Calculated properties

compound	symmetry	theory	remark	ΔHf [eV/atom]	measured
ordered Ta0.5Nb0.5N	Fdd2	MACE-MPA-0 (machine-learned potential)	-	-1.10	-
MgZn4Te5	R3m	SevenNet-l3i5 (machine-learned potential)	-	-0.56	-
GaGe2ScTe5	P3m1	PET-OMat-S (machine-learned potential)	doubtful: it includes the strain energy of another functional's geometry	-0.42	-
O4RuW	Pmmm	PBE	-	-1.48	-
K2O4PbSi	Pmmm	PBE+D3(BJ)	-	-1.35	-
LaPd5	P6/mmm	r2SCAN	-	-0.61	-
Cu8LaMg2Ni	P6_3/mmc	PBE	-	-0.18	-
CsLiMoO4	Cm	PBE	-	-2.13	-
ordered Si0.25Ge0.75	P-6m2	PET-OMat-S (machine-learned potential)	-	0.02	-
Na5LiS6	Amm2	PET-OMat-S (machine-learned potential)	-	-0.84	-
NbO6SnSr2	P4/m	PW91	doubtful: it includes the strain energy of another functional's geometry	-2.60	-
epsilon-FeSi	-	PBEsol	-	-0.63	formation enthalpy -78.6 kJ/mol, or -0.4073 eV/atom (298 K, calorimetry by Jounel et al.)
ordered Ba0.5Sr0.5RuO3	Amm2	vdW-DF-cx	-	-1.98	-
Co2Cl3I3	Amm2	rev-vdW-DF2	-	-0.60	-
C2La3Sc3Tl2	P-4m2	PBEsol	-	-0.39	-
AlInNSb	R3m	PBEsol	-	-0.01	-